DFT results

GGA-PBEsol gives orthorhombic Au1 K1 Sb1 (No. 63) a magnetic moment of 0.0 Bohr magnetons per atom.
r²SCAN predicts that tetragonal F1 Sb1 Sr1 Zn1 (No. 129) has a mass density of 5.58 g/cc, a formation energy ΔE_cp relative to the most competing phases of -9 meV atom⁻¹ and a cohesive energy (E_coh) of 3.65 eV per atom.
r²SCAN gives tetragonal Ir2 Mg2 Sn1 (No. 127) a shear elastic modulus of 39 GPa and a Young modulus of 106 GPa.
r2SCAN+rVV10 predicts that rhombohedral cesium tribromogermanate has a mass density of 4.24 g/cc, a formation energy ΔE_cp relative to the most competing phases of -28 meV atom⁻¹ and a cohesive energy (E_coh) of 3.10 eV per atom.
r²SCAN predicts that monoclinic B1 Ca1 Ir1 O5 (No. 15) has a mass density of 6.44 g/cc, a cohesive energy (E_coh) of 5.70 eV per atom and a N(E_F) of 0.144 per eV per atom.
HSE06 gives orthorhombic lithium orthothiosilicate (No. 62) a calculated energy band gap of 4.4 eV.
r²SCAN gives rhombohedral Al1 N2 V1 (No. 166) an E_form of -1.3 eV per atom.
GGA-PBE gives tetragonal Ag1 As1 Ca1 (No. 129) a mass density of 5.53 g/cc, a formation energy ΔE_cp relative to the most competing phases of 55 meV atom⁻¹, a cohesive energy (E_coh) of 3.20 eV per atom and a N(E_F) of 0.01 per eV per atom.
a constant relaxation time in r2SCAN with spin-orbit coupling predicts that orthorhombic Ca1 Ge1 Sr1 (No. 62) (temperature: 900, doping: 20) has a CRTA Seebeck coefficient α at an n-type carrier density of 10²⁰ cm⁻³ and 900 K of -187 μV/K and a p-type Seebeck coefficient S (CRTA, p = 10²⁰ cm⁻³, T = 900 K) of 325 μV/K.
r²SCAN predicts that ThNi2H4 (P6/mmm) (remark: the magnetic order is undecided) has a largest local moment of 0.28 Bohr magnetons, a μ_0M of 0.12 T, an abs((N_↑ − N_↓)/(N_↑ + N_↓)) at E_F of 44 % and an energy gain of the FM state over the most stable alternative spin configuration of 0.0 meV per magnetic atom.
vdW-DF3-opt2 predicts that monoclinic diphosphorus triselenide (No. 8) has a magnetic moment of 0.0 Bohr magnetons per atom.
r²SCAN predicts that orthorhombic Au2 Ba1 C6 Cd1 N6 (No. 44) has a volume per atom of 24 Å³/atom.
r2SCAN+rVV10 predicts that monoclinic Ar1 F4 Fe1 (No. 14) has a mass density of 2.89 g/cc, a formation energy ΔE_cp relative to the most competing phases of 12 meV atom⁻¹ and a cohesive energy (E_coh) of 3.27 eV per atom.
r²SCAN predicts that cubic Mg1 O6 Ra2 U1 (No. 225) has an E_form of -3.2 eV per atom.
r2SCAN+rVV10 predicts that cubic C1 Ca3 Cl3 Li1 (No. 221) has a magnetic moment of 0.0 Bohr magnetons per atom.
GW (G0W0@r2SCAN) gives orthorhombic Be1 Ge1 N2 (No. 33) (start: r²SCAN) a calculated energy band gap of 5.5 eV. Experimentally, Be1 Ge1 N2 (Pmc21) has a band gap of 4.9 eV (powder, diffuse reflectance).
r²SCAN predicts that tetragonal Fe2 K1 Rb1 S4 (No. 115) has a largest local moment of 3.43 Bohr magnetons, a μ_0M of 0.00 T and an energy gain of the FM state over the most stable alternative spin configuration of -452 meV per magnetic atom.
r2SCANh predicts that orthorhombic Ca1 Ge2 H4 Sr5 (No. 38) has a calculated energy band gap of 1.0 eV.
the RPA on the volume (on PBEsol's orbitals) predicts that α-dilithium oxide has a V_0 (RPA) of 8.06 Å³/atom. When it is measured, the volume is 8.22 Å³/atom (diffraction).
r²SCAN gives hexagonal Rh3 V1 (No. 194) a volume per atom of 13 Å³/atom. In the lab, Rh3 V1 (Pm-3m) shows a volume of 13.55 Å³/atom (diffraction).
HSE06 predicts that orthorhombic Bi1 Cs1 Sn1 (No. 44) has a calculated smallest direct gap of 1.48 eV.
r²SCAN gives monoclinic Br1 I1 Zr1 (No. 11) a r2SCAN electronic dielectric constant of 12.06.
GGA-PBE gives tetragonal Co2 Cr1 Nb1 Sb2 (No. 122) a calculated energy band gap of 0.0 eV.
r²SCAN predicts that orthorhombic Rh1 Ti1 (No. 65) has a largest local moment of 0.73 Bohr magnetons, a μ_0M of 0.00 T, an abs((N_↑ − N_↓)/(N_↑ + N_↓)) at E_F of 0.0 % and an energy gain of the FM state over the most stable alternative spin configuration of -4 meV per magnetic atom.